MS2 gives AlBN2 in R3m (+3% biaxial strain in the (0001) plane) a hole mass (harmonic mean over directions) of 0.715 m_e, an energy relative to the unstrained cell of 26.13 meV/atom and a mean in-plane stress, positive in tension of 16.48 GPa.
DFT (r2SCAN) predicts that TiNbN2 in P-6m2 has a volume of 10.3 Å³ per atom.
vdW-DF-cx predicts that rock-salt BaS in Fm-3m (-0.8% biaxial strain in the (110) plane) has a volume of 32.0 Å³ per atom. As measured, unstrained BaS (Fm-3m) has a volume of 32.58 Å³/atom (diffraction).
DFT-PBEsol predicts that rock salt RbBr in Fm-3m has a bulk modulus of 14 GPa. Experiment gives it a bulk modulus of 13.23 GPa (rocksalt, 298 K, isothermal, from compiled elastic constants).